According to B3LYP, alpha-Zn3P2 (at p = 20 GPa) has a calculated lowest direct band-gap energy E_dir of 1.318 eV. Measurements on Zn3P2 (tetragonal, P42/nmc) at ambient pressure find a band gap of 1.5 eV (direct). At the revTPSS level, Ba2BiTaO6 (space group R-3, rhombohedral) shows a calculated lowest direct band-gap energy E_dir of 2.570 eV. Experiment gives Ba2BiTaO6 (R-3) a band gap of 3.2 eV (film, 40 nm, optical absorption). According to r²SCAN, ZrSiO4 (space group R-3m, rhombohedral) has a calculated lowest direct band-gap energy E_dir of 1.931 eV. According to HSE06, InO (space group P41212) has a calculated lowest direct band-gap energy E_dir of 3.686 eV. At the HSE12 level, GaSiO3 (space group P-31m, trigonal) shows a calculated lowest direct band-gap energy E_dir of 5.871 eV and a hole effective mass (harmonic mean over directions) of 0.591 m_e. At the HSE06 level, Nb2Ru3Sn2 (space group R3m, rhombohedral) shows a calculated lowest direct band-gap energy E_dir of 1.448 eV. At the GGA-PBEsol level, MgHgSn2P4 (space group I-4, tetragonal) shows a calculated lowest direct band-gap energy E_dir of 0.547 eV. According to HSE06+D3, C4H10N2O4 (space group P212121) (-1% biaxial strain in the (001) plane) has a calculated lowest direct band-gap energy E_dir of 6.723 eV and a hole effective mass (harmonic mean over directions) of 4.734 m_e. Experiment gives unstrained C4H10N2O4 (P212121) an optical gap of 5.1 eV (single crystal, UV-vis absorbance and diffuse reflectance edge). According to HSE06, Hg2Be2SeTe3 (space group P3m1, trigonal) has a calculated lowest direct band-gap energy E_dir of 0.467 eV. According to LDA, C7H10O5 (space group P21, monoclinic) has a calculated lowest direct band-gap energy E_dir of 4.385 eV. According to r²SCAN, Cu2ZnSnSSe3 (space group P1, triclinic) (uniaxial ε_[001] = -1.5%, ε_⊥ = 0) has a calculated lowest direct band-gap energy E_dir of 0.225 eV. As measured, Cu2ZnSn(S0.25Se0.75)4 (alloy, kesterite, I-4) has an optical gap of 1.1 eV (film, solar cell absorber, S/(S+Se) ratio by EDS, external quantum efficiency). At the HSE06 level, cubic PbHfO3 shows a calculated lowest direct band-gap energy E_dir of 3.549 eV and a median optical transition energy of 7.319 eV. Measurements on PbHfO3 (perovskite, Pbam) find a band gap of 3.4 eV (optical measurement). At the HSEsol level, beta-WO3 (space group Pbcn, orthorhombic) (under biaxial strain of -3% in the (001) plane) shows a calculated lowest direct band-gap energy E_dir of 2.725 eV. Experiment gives unstrained WO3 (P21/c) a smallest direct gap of 3.5 eV (direct optical gap, photoelectrochemical). According to rVV10, C2H4N2S2 (space group P21/c, monoclinic) (at p = 3 GPa) has a calculated lowest direct band-gap energy E_dir of 2.075 eV. At the DD-RSH-CAM level, Rb3KCu2Sb2 (space group Pm, monoclinic) (uniaxial ε_[100] = -3.6%, ε_⊥ = 0) shows a calculated lowest direct band-gap energy E_dir of 2.151 eV. At the HSE06 level, Pb6S5Se (space group C2/m, monoclinic) (+1.6% [100] uniaxial strain) shows a calculated lowest direct band-gap energy E_dir of 0.883 eV, an E_strain of 1.343 meV atom⁻¹ and a uniaxial tensile stress (negative in compression) of 1.046 GPa. According to TPSS, MgHgZnTe3 (space group Imm2) (+1.8% shear strain between [010] and [001]) has a calculated lowest direct band-gap energy E_dir of 0.845 eV. At the rVV10 level, C26H18N4Ni (space group Cmc21, orthorhombic) (at p = 1.5 GPa) (remark: doubtful: the cell isn't fully relaxed) shows a calculated lowest direct band-gap energy E_dir of 1.228 eV. At the HSE06+D3 level, 1T-PtS2 (space group P-3m1) (+3% biaxial strain in the (10-10) plane, other dimensions held) shows a calculated lowest direct band-gap energy E_dir of 1.676 eV, a hole effective mass (harmonic mean over directions) of 0.624 m_e, an E_strain of 13.43 meV atom⁻¹ and an average in-plane stress (tensile positive) of 3.761 GPa. According to GGA-PBEsol, Pb6S2SeTe3 (space group C2/m, monoclinic) (under biaxial strain of -0.75% in the (001) plane) has a calculated lowest direct band-gap energy E_dir of 0.410 eV. At the GGA-PBEsol level, LiAcFeH6 (space group P3m1, trigonal) shows a calculated lowest direct band-gap energy E_dir of 0.574 eV. According to HSE06, Sc2GeO4 (space group Fd-3m, cubic) (at p = 8 GPa) has a calculated lowest direct band-gap energy E_dir of 3.433 eV. According to r²SCAN+D3(BJ), Cu2Sb2O2SSe (space group P4mm, tetragonal) has a calculated lowest direct band-gap energy E_dir of 0.785 eV. At the HSE06 level, CO2 (space group Cc, monoclinic) shows a calculated lowest direct band-gap energy E_dir of 9.756 eV.